Mo3Ag (Pm-3n)
functional: MACE-MPA-0 (machine-learned potential)
volume per atom: 16 Å^3/atom

defect chalcopyrite HgAl2Te4
functional: PBE
volume per atom: 34 Å^3/atom

B3 aluminum arsenide
functional: PBE
volume per atom: 24 Å^3/atom
experiment: volume 22.67 Å³/atom (diffraction)

zinc-blende ZnSe (F-43m), +0.75% biaxial strain in the (001) plane
functional: PBE
volume per atom: 24 Å^3/atom
experiment: unstrained ZnSe (F-43m): volume 22.55 Å³/atom (diffraction)

diamond-cubic germanium
functional: Tersoff (force field)
volume per atom: 23 Å^3/atom
experiment: volume 22.64 Å³/atom (298 K, diffraction)

ordered LiI0.75Cl0.25 (Pm-3m)
functional: r²SCAN
volume per atom: 25 Å^3/atom

LaScO3 (lanthanum scandate) (P-6m2), at 6 gigapascals
functional: vdW-DF-C09
volume per atom: 18 Å^3/atom
experiment: LaScO3 (Pnma) at ambient pressure: volume 13.31 Å³/atom (diffraction)

IrAgCu2 (P3m1)
functional: PBEsol
volume per atom: 14 Å^3/atom

BeZnS2 (P3m1), [0001] axis strained uniaxially by +1%
functional: LDA
volume per atom: 16 Å^3/atom

CsCl-type TiRu, at 3 gigapascals
functional: PBEsol
volume per atom: 14 Å^3/atom
experiment: TiRu (Pm-3m) at ambient pressure: volume 14.42 Å³/atom (diffraction)

ordered Ta0.5Nb0.5Ru (P4/mmm)
functional: MACE-MPA-0 (machine-learned potential)
volume per atom: 16 Å^3/atom

Zn2SeTe (P-4m2)
functional: PBEsol
volume per atom: 25 Å^3/atom

B1 calcium sulfide, +0.75% equibiaxial strain in (001)
functional: PET-OMAD-S+D3(BJ) (machine-learned potential)
volume per atom: 22 Å^3/atom
experiment: unstrained CaS (Fm-3m): volume 23.03 Å³/atom (diffraction)

WMoN (I4_1md)
functional: optB88-vdW
volume per atom: 12 Å^3/atom

Sr4Se3O (Pm-3m)
functional: PBEsol
volume per atom: 27 Å^3/atom

NbRuPtAl (P4mm)
functional: r²SCAN
volume per atom: 15 Å^3/atom

ZrNb3C4 (Pm-3m)
functional: LDA
volume per atom: 11 Å^3/atom

HT-lithium cobalt oxide
functional: WC
volume per atom: 8 Å^3/atom
experiment: volume 8.04 Å³/atom (298 K, diffraction)

zinc-blende ZnTe
functional: PET-OMAD-S (machine-learned potential)
volume per atom: 28 Å^3/atom
experiment: volume 28.22 Å³/atom (diffraction)

AgCu2Ge (Fm-3m)
functional: AM05
volume per atom: 14 Å^3/atom

rutile SnO2 (P42/mnm), at 12 GPa
functional: PET-MAD-S 1.6 (machine-learned potential)
volume per atom: 11 Å^3/atom
experiment: SnO2 (P42/mnm) at ambient pressure: volume 11.97 Å³/atom (diffraction)

hexagonal close-packed osmium, at 6 gigapascals
functional: r²SCAN
volume per atom: 14 Å^3/atom
experiment: Os (P63/mmc) at ambient pressure: volume 13.99 Å³/atom (diffraction)

CuAg2Sn (Fm-3m)
functional: LDA
volume per atom: 16 Å^3/atom

GaIn2P3 (P3m1)
functional: PET-OMAD-S (machine-learned potential)
volume per atom: 24 Å^3/atom

cubic lithium sulfide
functional: PBEsol
remark: doubtful
volume per atom: 15 Å^3/atom
experiment: volume 15.62 Å³/atom (diffraction)

Mg3Sb2 (P-3m1)
functional: revPBE
volume per atom: 28 Å^3/atom
experiment: volume 26.18 Å³/atom (diffraction)

PtCu2 (P-3m1)
functional: optB88-vdW
volume per atom: 13 Å^3/atom

tetragonal barium peroxide
functional: PET-OMAD-S (machine-learned potential)
volume per atom: 16 Å^3/atom
experiment: volume 16.33 Å³/atom (diffraction)

B2 RuGa (Pm-3m)
functional: LDA
volume per atom: 13 Å^3/atom
experiment: volume 13.64 Å³/atom (diffraction)

NbFeAs (F-43m)
functional: LDA
volume per atom: 15 Å^3/atom

MoAg (Pmma)
functional: PBEsol
volume per atom: 16 Å^3/atom

CsCl-type MgLa
functional: PBE
volume per atom: 31 Å^3/atom
experiment: volume 31.29 Å³/atom (diffraction)